{"compound": "tetragonal Hg2SeTe", "space_group": "P-4m2", "method": "DFT (PBEsol)", "volume per atom [Å³ per atom]": 31.8}
{"compound": "antifluorite Na2Se", "space_group": "Fm-3m", "measured": "volume 26.31 Å³/atom (diffraction)", "method": "DFT (PBEsol)", "volume per atom [Å³ per atom]": 26.0}
{"compound": "cubic lithium iodide", "measured": "volume 27.00 Å³/atom (diffraction)", "method": "DFT-LDA", "volume per atom [Å³ per atom]": 24.5}
{"compound": "Ga", "space_group": "Cmce", "measured": "volume 19.47 Å³/atom (diffraction)", "method": "PET-MAD-S 1.6 (machine-learned potential)", "volume per atom [Å³ per atom]": 19.2}
{"compound": "tetragonal ScGaAl2N4", "space_group": "P-42m", "method": "DFT (PBEsol)", "volume per atom [Å³ per atom]": 11.6}
{"compound": "rhombohedral YMg", "space_group": "R-3m", "measured": "YMg (Pm-3m): volume 27.37 Å³/atom (diffraction)", "method": "DFT-LDA", "volume per atom [Å³ per atom]": 25.5}
{"compound": "tetragonal SrPd2Si2", "space_group": "I4/mmm", "method": "DFT (PBEsol)", "volume per atom [Å³ per atom]": 18.1}
{"compound": "hcp zinc", "measured": "volume 15.21 Å³/atom (diffraction)", "method": "DFT (PBEsol)", "volume per atom [Å³ per atom]": 14.1}